Calculated properties

We ran HSE06 on hexagonal Fe₂LaGe in #194 (remark: doubtful: the cell isn't fully relaxed) and found that its polycrystalline transverse sound velocity is 2.489 km/s and its Debye temperature from elastic constants is 298.8 K. We ran HSE06 on tetragonal Ni₅AuPt₄ in #123 (NM calculation) and found that its electronic density of states near the Fermi level (within about 0.4 eV) is 1.062 states/eV per atom. When orthorhombic Ni₂TiZrGe₂ in #31 is calculated with SevenNet-0 (machine-learned potential), the heat of formation is -0.75 eV/atom. We ran rev-vdW-DF2 on 4Hb-TaS₂ in #194 and found that its mean atomic volume is 19.0 Å³/atom. When TaS2 (Fmm2) is measured, the volume is 35.06 Å³/atom (diffraction). We ran HSE06 on Ag3P11 in Cm (at 1.5 GPa) and found that its longest center-to-vertex distance in the Ag coordination polyhedron is 2.604 Å and its dilatation ΔV/V is -2.532 %. We ran PBEsol on BaMn2PBi in I4mm (remark: not the ground state) and found that its electronic density of states near the Fermi level (within about 0.2 eV) is 0.757 states/eV per atom, its spin polarization around the Fermi energy is -18.85 %, its largest atomic spin magnetic moment is 2.013 μ_B and its orbital moment of the most magnetic element is 0.050 μ_B. We ran HSE06+D3(BJ) on trigonal ordered PtSe₁.₂Te₀.₈ in #164 (+1.5% [11̄00] uniaxial strain, lateral dimensions fixed) and found that its computed band gap is 0.00 eV. We ran PET-MAD-S 1.6 (machine-learned potential) on orthorhombic Ru₂LaSi in #63 and found that its VRH shear modulus G is 48.58 GPa, its VRH Young's modulus is 129.4 GPa, its νH is 0.333, its longitudinal sound velocity vl (polycrystalline) is 4.905 km/s, its polycrystalline transverse sound velocity is 2.457 km/s and its Debye temperature from elastic constants is 307.2 K.